First-principles data

Q: What does DD-r²SCANH give for Pb substituting for Sc (site 2 of 2) in LaY3Sc4O12 in Pm (1 in 8)?
A: The computed maximum bandgap in the neighbourhood of the Fermi energy is 2.172 eV, the computed HOMO-LUMO energy gap ΔE$_{HL}$ is 1.568 eV, the net magnetic moment of the simulation cell (spin only) is 1 μB and the highest spin moment of any atom is 0.226 μB.

Q: What does HSE12 give for Al on the In site (next to 2 P and 2 Sb) in In$_{5}$PAs$_{2}$Sb$_{2}$ in #44 (20% Al-doped)?
A: The computed maximum bandgap in the neighbourhood of the Fermi energy is 0.922 eV and the computed HOMO-LUMO energy gap ΔE$_{HL}$ is 0.922 eV.

Task: estimate the HISS result for Bi on the Nb site in Ba$_{2}$LaNbO$_{6}$ in #12 (1 in every 4 substituted).
Answer: computed maximum bandgap in the neighbourhood of the Fermi energy 4.803 eV and computed HOMO-LUMO energy gap ΔE$_{HL}$ 4.803 eV

Task: estimate the GW (G0W0@PBE) result for S on the Se site (site 2 of 2) in MgGaAlSe$_{2}$Te$_{2}$ in #1 (10% S-doped).
Answer: computed maximum bandgap in the neighbourhood of the Fermi energy 2.763 eV and computed HOMO-LUMO energy gap ΔE$_{HL}$ 2.763 eV

Task: estimate the HSE06 result for vanadium on the Cr site (site 2 of 2) in ScAgCr$_{2}$O$_{8}$ in #119 (1 in every 6 substituted).
Answer: computed maximum bandgap in the neighbourhood of the Fermi energy 1.165 eV, computed HOMO-LUMO energy gap ΔE$_{HL}$ 0.040 eV, net magnetic moment of the simulation cell (spin only) 1 μB and highest spin moment of any atom 0.317 μB

Q: What does vdW-DF-cx give for Mg on the Hf site in hafnium trisulfide in #11 (25% Mg-doped) (remark: doubtful: the cells may be in different spin or electronic states, so their differences needn't come from the stated change)?
A: The computed maximum bandgap in the neighbourhood of the Fermi energy is 1.253 eV and the computed HOMO-LUMO energy gap ΔE$_{HL}$ is 1.253 eV.
As measured, undoped HfS3 (monoclinic P2_1/m, P21/m) has a band gap of 2.45 eV (single crystal, UV-VIS absorption).

Task: estimate the M05 result for RbCrSe$_{2}$ in #164.
Answer: computed maximum bandgap in the neighbourhood of the Fermi energy 2.130 eV, computed HOMO-LUMO energy gap ΔE$_{HL}$ 2.130 eV and highest spin moment of any atom 3.368 μB

Q: What does PBE0 give for a neutral Sn-on-Si antisite (next to 1 Ge and 3 Sn) in Sn3Ge5Si4 in Cm (36-atom cell) (remark: doubtful)?
A: The computed maximum bandgap in the neighbourhood of the Fermi energy is 0.550 eV and the computed HOMO-LUMO energy gap ΔE$_{HL}$ is 0.550 eV.

Task: estimate the r2SCAN result for Sc$_{4}$Cu$_{4}$PO$_{7}$ in #164 (two widely spaced dopants).
Answer: computed maximum bandgap in the neighbourhood of the Fermi energy 1.229 eV and computed HOMO-LUMO energy gap ΔE$_{HL}$ 0.000 eV

Task: estimate the PBEsol result for Cd on the Na site (site 1 of 2) in Na$_{2}$NiGaF$_{7}$ in #74 (1 in every 8 substituted) (remark: not the ground state; doubtful: the moment doesn't fit the electron count, so bands are partly filled on this k-mesh).
Answer: computed maximum bandgap in the neighbourhood of the Fermi energy 1.141 eV and computed HOMO-LUMO energy gap ΔE$_{HL}$ 0.000 eV

Task: estimate the HSE06+D3(BJ) result for AlSeI in #12.
Answer: computed maximum bandgap in the neighbourhood of the Fermi energy 2.735 eV and computed HOMO-LUMO energy gap ΔE$_{HL}$ 2.735 eV

Task: estimate the HSE06 result for the neutral vanadium vacancy in KAg$_{2}$VO$_{4}$ in #121 (32 atoms per supercell).
Answer: computed maximum bandgap in the neighbourhood of the Fermi energy 0.625 eV, computed HOMO-LUMO energy gap ΔE$_{HL}$ 0.173 eV, net magnetic moment of the simulation cell (spin only) 5 μB and highest spin moment of any atom 0.880 μB